Simulation summary

| Crystal | Symmetry | System | Theory | Volume [Å3/atom] | experiment |
|---|---|---|---|---|---|
| LiCrS<sub>2</sub> | P6<sub>3</sub>mc | - | DFT-PBE | 15.6 | LiCrS2 (P-3m1): volume 15.57 Å³/atom (diffraction) |
| BaMnTeO<sub>6</sub> | Imma | - | r2SCAN+U | 13.4 | - |
| KMn<sub>2</sub>FeS<sub>4</sub> | P2/c | - | DFT-r2SCAN | 25.9 | - |
| Nb2B2H | Pmmn | no spin | DFT-r2SCAN | 9.8 | - |
| TiRhP | F-43m | - | DFT-r2SCAN | 15.6 | - |
| BaCuAs | P6<sub>3</sub>/mmc | - | DFT-r2SCAN | 25.1 | - |
| SnI<sub>2</sub> (stannous iodide) | Pnma | - | r2SCAN+rVV10 | 39.8 | - |
| PbFe<sub>3</sub>Te<sub>3</sub> | P2<sub>1</sub>/m | - | DFT-r2SCAN | 23.3 | - |
| Li<sub>5</sub>Fe<sub>3</sub>O<sub>8</sub> | P2/m | - | DFT-r2SCAN | 8.6 | - |
| CsPdF<sub>3</sub> | Pm-3m | - | DFT-r2SCAN | 17.1 | - |
| AlOF (aluminum fluoride oxide) | I4<sub>1</sub>md | - | r2SCAN+D4 | 10.1 | - |
| K<sub>2</sub>MoCl<sub>6</sub> (potassium hexachloromolybdate(IV)) | I4/mmm | - | r2SCAN+U | 27.1 | K2MoCl6 (Fm-3m): volume 26.55 Å³/atom (diffraction) |
| c-boron monoarsenide | - | - | r2SCAN+rVV10 | 13.6 | volume 13.63 Å³/atom (diffraction) |
| Mg<sub>2</sub>CdZn<sub>2</sub>S<sub>5</sub> | I-4m2 | - | r2SCANh | 21.9 | - |
| ErPdTl | P-62m | - | DFT-PBE | 22.2 | volume 21.24 Å³/atom (diffraction) |
| beta-K<sub>2</sub>Hg<sub>3</sub>Ge<sub>2</sub>S<sub>8</sub> | - | - | r2SCAN+rVV10 | 25.6 | volume 25.76 Å³/atom (293 K, diffraction) |
| Mn<sub>6</sub>Fe<sub>3</sub>Ga | I4<sub>1</sub>md | - | DFT-r2SCAN | 13.3 | - |
| LiNbO<sub>3</sub> (lithium metaniobate) | I4/m | - | DFT-r2SCAN | 18.1 | LiNbO3 (R3c): volume 10.62 Å³/atom (diffraction) |
| UFe₂SiC | Cmcm | - | DFT-r2SCAN | 13.6 | - |
| CsPtBi | P2<sub>1</sub>/m | without spin polarization | DFT-r2SCAN | 36.6 | - |
| NiSe<sub>2</sub>I<sub>2</sub>Br<sub>4</sub> | P-1 | - | r2SCAN+rVV10 | 32.0 | - |
| BiCuF<sub>6</sub> | R-3 | - | DFT-r2SCAN | 11.1 | - |
| TiO<sub>2</sub> (titanium(IV) oxide) | Pmmn | - | DFT-r2SCAN | 11.4 | TiO2 (P42/mnm): volume 10.41 Å³/atom (diffraction) |
| Co<sub>2</sub>P (dicobalt phosphide) | P-62m | - | DFT-PBE | 10.7 | Co2P (Pnma): volume 10.92 Å³/atom (diffraction) |